KAuS (Cmcm): theory against experiment

Volume
- calculated, r2SCAN meta-GGA: 27.58 Å³/atom
- calculated, HSE06+D3: 25.32 Å³/atom
- calculated, HSE06 hybrid DFT: 29.04 Å³/atom
- calculated, DFT (PBEsol): 26.9 Å³/atom
- calculated, PBEsol+D3(BJ): 24.28 Å³/atom
- calculated, DFT (PBE): 29.82 Å³/atom
- calculated, r²SCAN+D4: 26.82 Å³/atom
- calculated, WC: 26.42 Å³/atom
- calculated, vdW-DF3-opt2: 26.47 Å³/atom
- calculated, PET-OMAD-S (machine-learned potential): 26.94 Å³/atom
- calculated, AM05: 28.64 Å³/atom
- calculated, DFT-LDA: 24.72 Å³/atom
- calculated, r²SCAN+rVV10: 26.29 Å³/atom
- calculated, HSEsol: 27.15 Å³/atom
- expt.: 26.89 Å³/atom (diffraction)